{"compound": "tetragonal ZnMn2O4", "space_group": "I41/a", "method": "PBEsol", "remark": "not the ground state", "net magnetization [Bohr magnetons per atom]": 1.14}
{"compound": "KNaNiF4", "space_group": "P4/mmm", "method": "r2SCAN", "net magnetization [Bohr magnetons per atom]": 0.00}
{"compound": "monoclinic In5N2Sb2As", "space_group": "C2", "method": "PBEsol", "average first-shell bond length around the In site [Å]": 2.206}
{"compound": "trigonal Ga2InBi3", "space_group": "P-3m1", "method": "PET-OMat-S (machine-learned potential)", "remark": "without LO-TO splitting", "highest-frequency Γ mode without LO–TO splitting [cm⁻¹]": 125}
{"compound": "monoclinic ordered Sc0.75Ga0.25N", "space_group": "C2/m", "system": "in the Sc3InN4 lattice", "method": "PBEsol", "remark": "doubtful", "orientationally averaged electronic relative permittivity εr,∞": 10.27}
{"compound": "cubic Rb2NaFeF6", "space_group": "Fm-3m", "method": "r2SCAN", "max. atomic spin moment ms [μB]": 4.280}
{"compound": "tetragonal BaO", "space_group": "P4/nmm", "method": "optB88-vdW", "remark": "doubtful: the cell is unstable against strain in DFT", "elastic constant C11 [GPa]": 54.00, "elastic constant C12 [GPa]": 130.7, "elastic constant C13 [GPa]": 16.39, "elastic constant C33 [GPa]": 69.70, "elastic constant C44 [GPa]": 16.39}
{"compound": "tetragonal TiNbN2", "space_group": "P4/mmm", "system": "uniaxial [001] strain of +1%", "method": "PBEsol", "electronic density of states near the Fermi level (within about 0.2 eV) [states/eV per atom]": 0.436, "average band velocity magnitude at EF [10⁵ m/s]": 8.350, "strain energy per atom [meV/atom]": 1.830, "applied uniaxial stress (σ > 0 for tension) [GPa]": 6.553}
{"compound": "monoclinic Pd2Ni2SiGe3", "space_group": "Pm", "system": "-2% (001) biaxial strain", "method": "PBEsol", "electronic density of states near the Fermi level (within about 0.2 eV) [states/eV per atom]": 0.333, "strain energy per atom [meV/atom]": 7.801, "average in-plane stress (tensile positive) [GPa]": -4.396}
{"compound": "4H-SiC", "system": "+1.5% (0001) biaxial strain", "method": "PBEsol+D3", "effective mass of electrons [m₀]": 0.34, "measured": "unstrained SiC (4H, P63mc): electron mass 0.36 m_e (conductivity)"}
{"compound": "orthorhombic KMgHBr2", "space_group": "Pmmm", "method": "HSE06@PBE", "theoretical smallest valence-to-conduction band gap at the same k-point [eV]": 5.547}
{"compound": "tetragonal ordered Cd0.5Zn0.5Te", "space_group": "P-4m2", "method": "rev-vdW-DF2", "volume [Å³/atom]": 32.7}
{"compound": "monoclinic ordered Sn0.4Si0.6", "space_group": "Cm", "system": "+2% biaxial strain in (001), no Poisson relaxation", "method": "SevenNet-0 (machine-learned potential)", "remark": "without LO-TO splitting", "highest-frequency Γ mode without LO–TO splitting [cm⁻¹]": 423}
{"compound": "tetragonal LaTaO4", "space_group": "P-4m2", "method": "PBE", "volume [Å³/atom]": 12.7, "measured": "LaTaO4 (Cmc21): volume 13.63 Å³/atom (diffraction)"}
{"compound": "InSbSeTe2", "system": "2D sheet, in-plane εxx = εyy = +3%", "method": "PBE", "softest optical mode frequency at q = 0 (negative if unstable) [cm⁻¹]": -25.28}
{"compound": "orthorhombic TaVO5", "space_group": "Cmcm", "method": "r2SCAN", "theoretical density [g/cm^3]": 4.665, "mean nearest-neighbor separation [Å]": 1.810, "length of lattice vector a [Å]": 7.005, "lattice parameter b [Å]": 8.953, "c-axis length [Å]": 7.081, "average distance from the V site to its 5 nearest neighbors [Å]": 1.777}
{"compound": "tetragonal ordered Hf0.5Zr0.5Se2", "space_group": "I-4m2", "system": "+2.25% (001) biaxial strain", "method": "PBEsol", "length of lattice vector a [Å]": 5.387, "c-axis length [Å]": 10.79, "theoretical density [g/cm^3]": 6.211, "mean nearest-neighbor separation [Å]": 2.627, "distance from hafnium to the closest atom in its first coordination shell [Å]": 2.613, "distance from Hf to its farthest first-shell neighbor [Å]": 2.694}
{"compound": "tetragonal InGe", "space_group": "I-4m2", "system": "in the PbGe lattice", "method": "PBEsol", "mean nearest-neighbor separation [Å]": 2.925, "average distance from the In site to its 6 nearest neighbors [Å]": 2.995}
{"compound": "trigonal Cs2SnSiO4", "space_group": "P-3m1", "method": "r2SCAN", "remark": "doubtful: it includes the strain energy of another functional's geometry", "enthalpy of formation [eV per atom]": -1.19}
{"compound": "orthorhombic ordered W0.5Mo0.5C", "space_group": "Pmm2", "system": "uniaxial [010] strain of +1.6%", "method": "SevenNet-0 (machine-learned potential)", "strain energy per atom [meV/atom]": 2.585, "applied uniaxial stress (σ > 0 for tension) [GPa]": 4.861}
{"compound": "AlFeP2S6", "system": "sheet, +2.4% uniaxial strain along a shortest lattice vector, other dimensions held", "method": "PET-OMat-S (machine-learned potential)", "strain energy per atom [meV/atom]": 4.117, "in-plane uniaxial stress (+ tensile, − compressive) [N/m]": 1.792}
{"compound": "trigonal PbSi2C3", "space_group": "P3m1", "method": "PBEsol", "length of lattice vector a [Å]": 3.284, "c-axis length [Å]": 8.168, "theoretical density [g/cm^3]": 6.516, "mean nearest-neighbor separation [Å]": 1.928}
{"compound": "monoclinic ordered GeS0.2Te0.8", "space_group": "Cm", "system": "+2.4% (001) biaxial strain", "method": "PBE", "theoretical smallest valence-to-conduction band gap at the same k-point [eV]": 0.699}
{"compound": "1T-TiSe2", "space_group": "P-3m1", "system": "at 2 GPa", "method": "LDA", "volume [Å³/atom]": 19.0, "measured": "TiSe2 (P-3m1) at ambient pressure: volume 21.80 Å³/atom (diffraction)"}
{"compound": "monoclinic ordered PbS0.5Se0.5", "space_group": "C2/m", "system": "+1% (001) biaxial strain", "method": "PBEsol", "volume [Å³/atom]": 27.4}
{"compound": "tetragonal Pb2CoZnO4", "space_group": "P4/mmm", "method": "LDA", "remark": "doubtful: it includes the strain energy of another functional's geometry", "enthalpy of formation [eV per atom]": -1.12}
{"compound": "monoclinic HgZnSeTe", "space_group": "P2", "method": "MACE-MPA-0 (machine-learned potential)", "softest optical mode frequency at q = 0 (negative if unstable) [cm⁻¹]": 18.61}
{"compound": "Pt2Pd2GeSi3", "space_group": "Pm", "system": "+1% biaxial strain in the (001) plane", "method": "PBEsol", "electronic density of states near the Fermi level (within about 0.2 eV) [states/eV per atom]": 0.238, "strain energy per atom [meV/atom]": 2.162, "average in-plane stress (tensile positive) [GPa]": 2.338}
{"compound": "LiBO2", "space_group": "P21/c", "method": "PBEsol", "volume [Å³/atom]": 9.3, "measured": "volume 9.26 Å³/atom (diffraction)"}
{"compound": "monoclinic CsCrP2Te7", "space_group": "C2", "method": "PW91", "remark": "doubtful: it includes the strain energy of another functional's geometry", "enthalpy of formation [eV per atom]": -0.15}
{"compound": "tetragonal Sr2HfZrO6", "space_group": "P4/mbm", "system": "-2.4% (001) biaxial strain", "method": "PET-OMAD-S (machine-learned potential)", "volume [Å³/atom]": 13.1}
{"compound": "Mg2In2O5", "space_group": "C2/m", "method": "PBE", "theoretical density [g/cm^3]": 5.371, "mean nearest-neighbor separation [Å]": 2.095, "length of lattice vector a [Å]": 13.49, "lattice parameter b [Å]": 3.165, "c-axis length [Å]": 10.50, "angle β between the conventional lattice vectors a and c [deg]": 99.05}